Simulation summary

Formula, Symmetry, System, experimental value, Theory, Result
BaSr2O3, Immm, -, -, DD-r²SCANH, calculated minimum vertical band gap 4.875 eV
tetragonal InGa2AsP2, "I-4m2, tetragonal", -, -, hybrid DFT (HSE06), calculated minimum vertical band gap 1.614 eV
orthorhombic Zr2SnGeO8, "Cmmm, orthorhombic", -, -, DFT (PBEsol), calculated minimum vertical band gap 1.727 eV
orthorhombic CaIn2O4, "Cmcm, orthorhombic", +1% biaxial strain parallel to (100), "unstrained CaIn2O4 (Pnma): band gap 3.2 eV (powder, approximate, RuO2-loaded photocatalyst)", hybrid DFT (HSE06), calculated minimum vertical band gap 3.276 eV; E_strain 2.581 meV/atom; half-trace of the in-plane stress tensor (compression negative) 3.241 GPa
LaAuS2, Pmma, -, -, DFT (r2SCAN), calculated minimum vertical band gap 0.794 eV
tetragonal K2Ca2SbBi, "P4mm, tetragonal", -, -, DFT (r2SCAN), calculated minimum vertical band gap 1.834 eV
tetragonal Ga2Te5, "I4/m, tetragonal", +2.4% biaxial strain parallel to (001), "Ga2Te5 (I4/m): smallest direct gap 1.36 eV (film, optical absorption corrected for scattering)", DFT (r2SCAN), calculated minimum vertical band gap 1.484 eV
tetragonal LiSr2NSe, "P4/mmm, tetragonal", -, -, DFT (r2SCAN), calculated minimum vertical band gap 0.680 eV